Simulation summary

When NaAgCdSeS (P3m1) (+1.5% [1-100] uniaxial strain) is calculated with r²SCAN, the volume is 23.0 Å³ per atom.

We ran GGA-PBEsol on SnGe6Se3S2Te2 (Imm2) (under 2 GPa pressure) and found that its volume is 22.3 Å³ per atom.

We ran MACE-MPA-0 (machine-learned potential) on V3SnO8 (P2) (biaxial ε∥ = +1.5%, (100) plane) and found that its volume is 11.0 Å³ per atom.

When MgAu2SiSe4 (I-42m) is calculated with LDA, the volume is 23.8 Å³ per atom.

We ran MACE-MPA-0 (machine-learned potential) on Fe3Co (Immm) (biaxial ε∥ = +1.5%, (010) plane) and found that its volume is 12.0 Å³ per atom.

We ran r²SCAN on FeInO4 (P21/c) and found that its volume is 10.8 Å³ per atom.

When Sc3ZrIn2C2 (P-3m1) is calculated with r²SCAN, the volume is 18.6 Å³ per atom.

We ran PET-OMat-S (machine-learned potential) on Tm2O2Se (P-3m1) and found that its volume is 16.7 Å³ per atom.

We ran GGA-PBEsol on WCo2 (Fd-3m) (spins alternating (001) planes) and found that its volume is 11.6 Å³ per atom.

We ran WC on Sr2HfTiO6 (P4/mmm) (under 10 GPa pressure) and found that its volume is 12.3 Å³ per atom.

When CdPb4Se5 (I4/mmm) is calculated with PET-OMat-S (machine-learned potential), the volume is 28.9 Å³ per atom.

When La3YSc2O6 (C2/m) (-0.5% [001] uniaxial strain) is calculated with PET-OMAD-S (machine-learned potential), the volume is 19.9 Å³ per atom.

We ran r²SCAN on Ga2Al8P4Sb5As (C2) (biaxial ε∥ = +1%, (001) plane) and found that its volume is 25.2 Å³ per atom.

When Mn2Co3Ga (Cmmm) is calculated with PET-OMat-S (machine-learned potential), the volume is 11.6 Å³ per atom.

We ran MACE-MPA-0 (machine-learned potential) on Co2AlPb2 (P-3m1) and found that its volume is 20.8 Å³ per atom.

In experiments on unstrained Cu3Se2 (P-421m), the volume is 17.56 Å³/atom (diffraction). We ran PET-OMAD-S (machine-learned potential) on Cu3Se2 (R32) (biaxial ε∥ = +3.6%, (0001) plane) and found that its volume is 16.6 Å³ per atom.

We ran GGA-PBEsol on SiC2N4 (Pn-3m) (+1.2% biaxial strain in the (111) plane) and found that its volume is 21.1 Å³ per atom.

When InGaAl8As4P6 (Pm) is calculated with HSE, the volume is 21.9 Å³ per atom.

We ran rVV10 on Ti2NbMoSe8 (Cm) and found that its volume is 22.5 Å³ per atom.

When Ir2Ni2Ge3Si (Pm) is calculated with LDA, the volume is 14.0 Å³ per atom.

We ran GGA-PBEsol on Ti2Co5NiAl4 (I4/mmm) and found that its volume is 11.8 Å³ per atom.

We ran MACE-MPA-0 (machine-learned potential) on Ca4TaNbO9 (P3c1) and found that its volume is 13.9 Å³ per atom.

In experiments on unstrained CaAg2 (Imma), the volume is 23.05 Å³/atom (diffraction). When CaAg2 (Imma) (-1% biaxial strain in the (001) plane) is calculated with GGA-PBEsol, the volume is 22.1 Å³ per atom.

When HgSe2 (Fm-3m) is calculated with OFR2, the volume is 24.9 Å³ per atom.